BaF₄Mn (No. 36) | HSEsol, Reuss's bound, as under hydrostatic pressure | bulk modulus: 57 GPa
Br₃CsMn (No. 194) | GGA-PBEsol | bulk modulus: 15 GPa
Ca(OH)2 (P-3m1) | B3LYP, Reuss's bound, as under hydrostatic pressure | bulk modulus: 17 GPa [expt.: bulk modulus = 32.4 GPa (trigonal portlandite (brucite group), single crystal, Brillouin spectroscopy)]
inverse spinel Fe₂NiO₄ (No. 74) | revPBE | bulk modulus: 163 GPa [expt.: Fe2NiO4 (Fd-3m): bulk modulus = 187.7 GPa (polycrystal, 298 K, adiabatic)]
rock-salt CTi (No. 225) | r²SCAN, Reuss's bound at 300 K | bulk modulus: 254 GPa [expt.: bulk modulus = 242 GPa (NaCl structure, from elastic constants)]
CoO₂Pd delafossite | r²SCAN+D4 | bulk modulus: 234 GPa [expt.: bulk modulus = 224 GPa (3-layer polytype, powder, high-pressure XRD to 10 GPa)]
La3S4 (I-43d) | PET-MAD, Reuss's bound at 300 K, on a structure that the potential relaxed and DFT didn't | bulk modulus: 71 GPa [expt.: bulk modulus = 74 GPa]
gamma-Ge₃N₄ (No. 227) | rVV10 | bulk modulus: 196 GPa [expt.: bulk modulus = 322 GPa (laser ultrasonics)]
malayaite (CaO₅SiSn) | revPBE, Reuss's bound, as under hydrostatic pressure | bulk modulus: 96 GPa
monoclinic CrO₄Pb | LAK | bulk modulus: 51 GPa [expt.: bulk modulus = 57 GPa (powder, 295 K, X-ray diffraction in a diamond cell)]
alunite (Al₃H₆KO₁₄S₂) | rev-vdW-DF2, Reuss's bound, as under hydrostatic pressure | bulk modulus: 58 GPa
BaFeSi4O10 (P4/ncc) | BEEF-vdW, Reuss's bound, as under hydrostatic pressure | bulk modulus: 76 GPa [expt.: bulk modulus = 62 GPa (gillespite I (tetragonal), single crystal, isothermal, static compression)]
LiSrAlF6 (P-31c) | RPBE | bulk modulus: 52 GPa
xenotime O₄PTb | LAK | bulk modulus: 154 GPa
CSnTi₂ MAX phase | B3LYP | bulk modulus: 131 GPa [expt.: bulk modulus = 152 GPa (MAX phase)]
Ga₅Gd₃O₁₂ garnet | optB86b-vdW | bulk modulus: 162 GPa [expt.: bulk modulus = 173.02 GPa (garnet, single crystal, 293 K, Hill average of single-crystal constants, adiabatic, ultrasonic pulse)]